Simulation summary

## Y3InN2 (P6_3/mmc), pressure: 8 GPa
TM results
density of states within about 0.4 eV of the Fermi energy: 0.375 states/eV per atom

## Ir3CuAl4 (I4/mmm), ordered I4/mmm structure with 50% unlike-atom pairs
r2SCAN meta-GGA results
density of states within about 0.4 eV of the Fermi energy: 0.240 states/eV per atom
total energy with respect to the P4/mmm-ordered phase: -1.753 meV atom⁻¹

## Cd3Mg3S4Se2 (C2/m)
HSE06 hybrid DFT results
enthalpy of formation: -1.03 eV atom⁻¹

## Ga2Al3O8 (C2/m), uniaxial [100] strain of -1%
r2SCAN meta-GGA results
volume per atom: 9.7 Å³/atom

## C10H6S2 (P-1)
rVV10 results
volume per atom: 11.1 Å³/atom
observed: volume 11.80 Å³/atom (298 K, diffraction)

## NiPt4Ag3 (P3m1)
MACE-MPA-0 (machine-learned potential) results
minimum optical phonon frequency ω_min at the Γ point (imaginary modes negative): 18.30 cm^-1

## Ti3Co2RuSi3 (Cm)
GAM results
remark: doubtful: it includes the strain energy of another functional's geometry
enthalpy of formation: -0.07 eV atom⁻¹

## Hf2ZrSn2Se10 (P-3m1), +1% biaxial strain in the (0001) plane
r2SCAN+D3(BJ) results
E_strained − E_unstrained: 2.136 meV atom⁻¹
average in-plane normal stress (+ tensile, − compressive): 1.357 GPa

## Cs2SCl2Br4 (I4/mmm), on the lattice of Cs2SeCl2Br4
HSE06 hybrid DFT results
⟨dNN⟩: 2.730 angstrom
average of the 6 shortest interatomic distances from the S site: 2.427 angstrom

## VCrFe4 (F-43m)
GGA-PBEsol results
remark: doubtful
volume per atom: 11.2 Å³/atom

## CdInSbS (R3m)
MACE-MPA-0 (machine-learned potential) results
B0: 43 GPa

## CaMg2S3 (C2/m)
GGA-PBEsol results
mh* (harmonic average over directions): 0.561 m_e
arithmetic mean of the Voigt and Reuss shear moduli: 46.46 GPa
Young's modulus E in the Hill approximation: 114.5 GPa
maximum phonon frequency at Γ (simulation cell): 329.2 cm^-1
total energy with respect to the Immm-ordered phase: -8.784 meV atom⁻¹
νH: 0.232

## Si (Pm-3m), +1.5% biaxial strain in the (001) plane
r2SCAN meta-GGA results
density of states within about 0.2 eV of the Fermi energy: 0.408 states/eV per atom
average Fermi velocity: 13.52 10⁵ m/s

## CoPtGe8 (C222)
PET-OMat-S (machine-learned potential) results
enthalpy of formation: -0.09 eV atom⁻¹

## caesium cyanide (Pmmn)
DD-r2SCANH results
theoretical lowest direct band-gap energy E_dir: 9.642 eV

## 1T-vanadium(IV) selenide (P-3m1), pressure: 0.5 GPa
rVV10 results
density of states within about 0.2 eV of the Fermi energy: 0.537 states/eV per atom
average Fermi velocity: 2.915 10⁵ m/s
spin polarisation near the Fermi level: 4.44 %
largest local spin magnetic moment μ_spin: 0.807 μ_B

## RbAlAsH (P6_3mc)
vdW-DF3-opt1 results
B0: 37 GPa

## Rb2SI4 (I4/mmm)
TASK results
theoretical band gap Eg: 2.25 eV

## CsK2InBr4 (I4/mmm)
r2SCAN-L results
volume per atom: 39.2 Å³/atom

## Y3AlO6 (R3), pressure: 12 GPa
r2SCAN meta-GGA results
remark: doubtful
mh* (harmonic average over directions): 1.247 m_e

## Sr2RuFeO6 (C2/m), -1% uniaxial strain along [100]
r2SCAN meta-GGA results
remark: doubtful: two programs disagree under PBEsol
total magnetic moment per atom: 0.80 μ_B/atom

## tantalum(V) oxide (I4/mmm)
GGA-PBEsol results
theoretical band gap Eg: 1.22 eV
observed: Ta2O5 (phase not stated): band gap 4.2 eV (300 K)

## BiSbTe2O7 (C2/m)
GGA-PBEsol results
remark: doubtful
conduction-band effective mass: 0.73 m_e

## UNiP2 (P4/nmm), +1% biaxial strain in the (001) plane
PET-OMat-S (machine-learned potential) results
volume per atom: 16.0 Å³/atom

## AuAlOSe (P4/nmm)
r2SCAN meta-GGA results
density of states within about 0.2 eV of the Fermi energy: 0.138 states/eV per atom

## Cd4Hg2SeSTe4 (C222)
CAM-B3LYP results
theoretical band gap Eg: 3.15 eV

## MnFe (Cmmm), +1.2% biaxial strain in the (010) plane
GGA-PBEsol results
remark: doubtful
volume per atom: 10.5 Å³/atom

## MgHgZn2TeSe3 (Cm), Cm order with 50% unlike pairs
r2SCAN meta-GGA results
enthalpy of formation: -0.77 eV atom⁻¹

## PtNi3S6 (R-3), ordered R-3 structure with 12% unlike-atom pairs
r2SCAN+rVV10 results
density of states within about 0.4 eV of the Fermi energy: 0.552 states/eV per atom
total energy with respect to the R3-ordered phase: 10.12 meV atom⁻¹

## MgLa2CoO6 (R-3), uniaxial [0001] strain of +1.6%
MS2 results
density of states within about 0.2 eV of the Fermi energy: 0.557 states/eV per atom
spin polarisation near the Fermi level: -99.87 %
largest local spin magnetic moment μ_spin: 0.646 μ_B

## Al2Ge2O7 (C2/m), at 9 GPa
r2SCAN meta-GGA results
remark: doubtful
mh* (harmonic average over directions): 1.734 m_e

## W4CuAgGa2 (Pm), biaxial ε∥ = -1.5%, (001) plane
r2SCAN meta-GGA results
longest Ga–neighbour distance in the first coordination sphere: 3.132 angstrom
perpendicular strain ε⊥ along the (001) normal: 1.436 %